{"formula": "MgZnSe2", "sg": "Cm", "case": "-1.2% uniaxial strain along [001]", "xc": "PBEsol", "cell parameter a [Å]": 15.09, "b [Å]": 4.107, "c lattice constant [Å]": 7.024, "ρ_calc [g/cm^3]": 4.256, "average nearest-neighbor distance ⟨dNN⟩ [Å]": 2.472, "shortest Mg–neighbor distance in the first coordination shell [Å]": 2.533}
{"formula": "ZrPt2Se6", "sg": "P-3m1", "case": "-1% uniaxial strain along [1-100]", "xc": "PBE+D3(BJ)", "cell parameter a [Å]": 3.717, "c lattice constant [Å]": 15.95, "ρ_calc [g/cm^3]": 8.258, "average nearest-neighbor distance ⟨dNN⟩ [Å]": 2.568, "shortest Se–neighbor distance in the first coordination shell [Å]": 2.506, "maximum distance from Se to its first-shell neighbors [Å]": 2.693}
{"formula": "ordered InGa0.5Al0.5S3", "sg": "R3", "case": "at 4 GPa", "xc": "PBE", "cell parameter a [Å]": 6.321, "c lattice constant [Å]": 16.82, "ρ_calc [g/cm^3]": 4.439, "average nearest-neighbor distance ⟨dNN⟩ [Å]": 2.409, "shortest Ga–neighbor distance in the first coordination shell [Å]": 2.388, "maximum distance from Ga to its first-shell neighbors [Å]": 2.579}
{"formula": "ordered Ta0.2Nb0.8N", "sg": "P-6m2", "xc": "PBEsol", "cell parameter a [Å]": 2.932, "c lattice constant [Å]": 14.30, "ρ_calc [g/cm^3]": 9.711, "average nearest-neighbor distance ⟨dNN⟩ [Å]": 2.214, "shortest Nb–neighbor distance in the first coordination shell [Å]": 2.214, "maximum distance from Nb to its first-shell neighbors [Å]": 2.222}
{"formula": "ordered Ga0.5Al1.5O3", "sg": "R3", "case": "+4.5% uniaxial strain along [0001]", "xc": "PBEsol", "cell parameter a [Å]": 4.793, "c lattice constant [Å]": 13.71, "ρ_calc [g/cm^3]": 4.504, "average nearest-neighbor distance ⟨dNN⟩ [Å]": 1.885, "shortest O–neighbor distance in the first coordination shell [Å]": 1.879, "maximum distance from O to its first-shell neighbors [Å]": 2.116}
{"formula": "ordered Sc0.25In0.25Al0.25Ga0.25N", "sg": "Imma", "case": "+0.8% biaxial strain in the (010) plane", "xc": "PBEsol", "cell parameter a [Å]": 6.186, "b [Å]": 6.199, "c lattice constant [Å]": 8.748, "ρ_calc [g/cm^3]": 6.188, "average nearest-neighbor distance ⟨dNN⟩ [Å]": 2.138, "shortest In–neighbor distance in the first coordination shell [Å]": 2.277}
{"formula": "AlGaIn5N7", "sg": "R3m", "case": "+1.2% biaxial strain in the (0001) plane", "xc": "PBE", "cell parameter a [Å]": 3.493, "c lattice constant [Å]": 59.24, "ρ_calc [g/cm^3]": 6.119, "average nearest-neighbor distance ⟨dNN⟩ [Å]": 2.081, "shortest Al–neighbor distance in the first coordination shell [Å]": 1.878, "maximum distance from Al to its first-shell neighbors [Å]": 2.082}
{"formula": "FeSe", "case": "isolated sheet", "xc": "PBEsol", "remark": "doubtful", "cell parameter a [Å]": 3.624, "average nearest-neighbor distance ⟨dNN⟩ [Å]": 2.285, "z_max − z_min of the atomic positions [Å]": 2.785, "shortest Fe–neighbor distance in the first coordination shell [Å]": 2.285, "maximum distance from Fe to its first-shell neighbors [Å]": 2.563}
{"formula": "In3AlN4", "sg": "Pm", "xc": "PBE", "cell parameter a [Å]": 5.602, "b [Å]": 3.444, "c lattice constant [Å]": 6.012, "ρ_calc [g/cm^3]": 6.120, "average nearest-neighbor distance ⟨dNN⟩ [Å]": 2.037, "β (conventional cell) [°]": 90.21}
{"formula": "AlSc2N3", "sg": "C2/m", "xc": "PBEsol", "cell parameter a [Å]": 15.95, "b [Å]": 3.074, "c lattice constant [Å]": 5.355, "ρ_calc [g/cm^3]": 4.255, "average nearest-neighbor distance ⟨dNN⟩ [Å]": 2.128, "β (conventional cell) [°]": 109.2}
{"formula": "CuAu-ordered Ga0.5Al0.5As", "xc": "PBE", "cell parameter a [Å]": 4.062, "c lattice constant [Å]": 5.732, "ρ_calc [g/cm^3]": 4.328, "average nearest-neighbor distance ⟨dNN⟩ [Å]": 2.483, "shortest Ga–neighbor distance in the first coordination shell [Å]": 2.491, "maximum distance from Ga to its first-shell neighbors [Å]": 2.491}
{"formula": "gamma-Mg2SiO4", "xc": "PBE", "cell parameter a [Å]": 8.149, "ρ_calc [g/cm^3]": 3.454, "average nearest-neighbor distance ⟨dNN⟩ [Å]": 1.797, "experimental value": "a = 8.075 Å (ringwoodite (spinel), synthetic), density 3.56 g/cm³ (spinel, 298 K)"}
{"formula": "B6P", "sg": "R-3m", "case": "at 1.5 GPa", "xc": "PBE", "cell parameter a [Å]": 5.977, "c lattice constant [Å]": 11.81, "ρ_calc [g/cm^3]": 2.613, "average nearest-neighbor distance ⟨dNN⟩ [Å]": 1.763, "shortest B–neighbor distance in the first coordination shell [Å]": 1.734, "maximum distance from B to its first-shell neighbors [Å]": 1.912, "experimental value": "B6P (boron carbide type, R-3m) at ambient pressure: a = 5.984, c = 11.85 Å (300 K, X-ray diffraction), density 2.599 g/cm³ (300 K, pycnometric)"}
{"formula": "C54 TiSi2", "sg": "Fddd", "xc": "PBEsol", "cell parameter a [Å]": 4.768, "b [Å]": 8.192, "c lattice constant [Å]": 8.508, "ρ_calc [g/cm^3]": 4.159, "average nearest-neighbor distance ⟨dNN⟩ [Å]": 2.526, "shortest Si–neighbor distance in the first coordination shell [Å]": 2.520, "experimental value": "a = 4.8, b = 8.27, c = 8.55 Å (quoted from Rosenkranz and Frommeyer, on the paper's own axes), density 4.1 g/cm³"}
{"formula": "Cu2CoMg", "sg": "P-42m", "xc": "PBE", "cell parameter a [Å]": 5.419, "c lattice constant [Å]": 7.189}
{"formula": "SnIn4", "sg": "C2/m", "xc": "PBE", "cell parameter a [Å]": 5.622, "b [Å]": 3.540, "c lattice constant [Å]": 13.68, "ρ_calc [g/cm^3]": 7.052, "average nearest-neighbor distance ⟨dNN⟩ [Å]": 3.303, "β (conventional cell) [°]": 90.95}